* TaWS4 [P-3m1]: optB88-vdW ΔEf -1.19 eV per atom
* HfN4Nb2Ta [P2/m], at 7.5 gigapascals: PBE V/N 10.8 Å3/atom
* Pb3Si2Sn3 [Pmm2], at 2 gigapascals: PBEsol calculated bandgap 0.00 eV
* Hg2MgSe6Zn3 [Cc]: PBE V/N 26.7 Å3/atom
* tetragonal BaO3Ti: revPBE calculated bandgap 1.82 eV; vs measured: band gap 3.26 eV (tetragonal, 298 K)
* HfNiGeSi [Pm], -2.4% biaxial strain in the (001) plane: PBE DOS within ~0.2 eV of EF 0.531 states/eV per atom, mean in-plane stress σ∥ (positive = tensile) -4.348 GPa
* 8H-SZn, (0001) plane strained biaxially by -1%: HSE06@PBE calculated Eg (direct) 3.449 eV; vs measured: unstrained SZn (8H, P63mc): band gap 3.83 eV
* NbO4Ru [Cmmm], (010) plane strained biaxially by -0.5%: r2SCAN (remark: doubtful: the average over energy may be far from the value at the Fermi level itself, and can even change the other way) DOS within ~0.2 eV of EF 0.586 states/eV per atom
* RhCu3 [Cmmm], +0.75% biaxial strain in the (001) plane: PBE V/N 12.7 Å3/atom
* INa3S [Pm-3m], initial space group: Pm-3m: PW91 V/N 30.3 Å3/atom
* SSeW [P-3m1], under uniaxial strain of -1.5% in the [11-20] direction: GW (G₀W₀@PBE) calculated bandgap 1.13 eV; vs measured: SSeW (P3m1): optical gap 1.89 eV (film, 1 layer, 4 K, reflectance contrast and photoluminescence)
* cubic NaNbO3: GW (G₀W₀@PBE) calculated Eg (direct) 3.542 eV; vs measured: NaNbO3 (Pbcm): smallest direct gap 4.45 eV (295 K, spectroscopic ellipsometry)
* NbReS8V2 [P3m1]: PBE+D3(BJ) (remark: doubtful) largest single-site spin moment (m_max) 0.794 μB
* rhombohedral AgBiSe2 [R-3m]: MACE-MPA-0 (machine-learned potential) min. optical phonon freq. at Γ (imag. as negative) 55.79 cm-1
* C2Hf2SiZr [P3m1], (0001) plane strained biaxially by -3.6%, remaining dimensions unchanged: PBEsol DOS within ~0.2 eV of EF 0.238 states/eV per atom, elastic strain energy 56.55 meV per atom, mean in-plane stress σ∥ (positive = tensile) -18.58 GPa
* TiMo2SnSe8 [C2/m]: GFN1-xTB (tight binding) (remark: doubtful: it relaxed to a cell whose proportions differ from the given one's by over 8%; without LO-TO splitting) top zone-centre optical mode 253 cm-1
* GeN4Si2 [Pm]: r2SCAN (remark: doubtful: it includes the strain energy of another functional's geometry) ΔEf -0.89 eV per atom
* wurtzite CdSe [P63mc]: PBE+D3 min. optical phonon freq. at Γ (imag. as negative) 27.41 cm-1
* InLiS2 [P3m1]: PET-MAD-S 1.6 (machine-learned potential) c44 11.38 GPa, Poisson's ratio (Voigt–Reuss–Hill average) 0.317, isotropic aggregate VP 4.143 km/s, polycrystalline transverse sound velocity 2.144 km/s, θD from the mean sound velocity 251.8 K
* C2HfSi [R3m], (0001) plane strained biaxially by +0.75%: PBE static dielectric constant 16.6
* Au2BaMn [P4/mmm], (110) plane strained biaxially by -0.5%: PBE calculated bandgap 0.00 eV
* Ga3AlO6 [Cm], -2.4% uniaxial strain along [010]: HSE06@PBE calculated Eg (direct) 4.410 eV; vs measured: Al0.5Ga1.5O3 (alloy, monoclinic beta, C2/m): band gap 5.15 eV (film, XPS energy loss onset)
* HfLaLiO6Ti [F-43m]: PBE0 calculated bandgap 4.70 eV
* C2SiTa [P3m1], (0001) plane strained biaxially by +2.25%: PBEsol DOS within ~0.2 eV of EF 0.192 states/eV per atom
* Al2InGa3N6 [P31m]: PET-OMat-S (machine-learned potential) ΔEf -0.73 eV per atom
* BiSbSc2Se4Te2, 2D sheet, strained -1% along both in-plane axes: WC (remark: doubtful) electron effective mass m* 0.86 m₀
* GeNi2Si [Pmn21]: PBEsol V/N 12.5 Å3/atom
* AsCaHg [P63/mmc]: PBEsol DOS within ~0.2 eV of EF 0.401 states/eV per atom
* GaGe2InTe5 [P3m1], at 3 gigapascals: rVV10 V/N 27.7 Å3/atom
* CCr2Ge MAX phase: PBEsol net magnetic moment μ 0.00 μ_B/atom
* CoAg [R-3m]: EAM (force field) V/N 14.3 Å3/atom
* CrN2W [P-3m1]: PBEsol (remark: doubtful) V/N 9.0 Å3/atom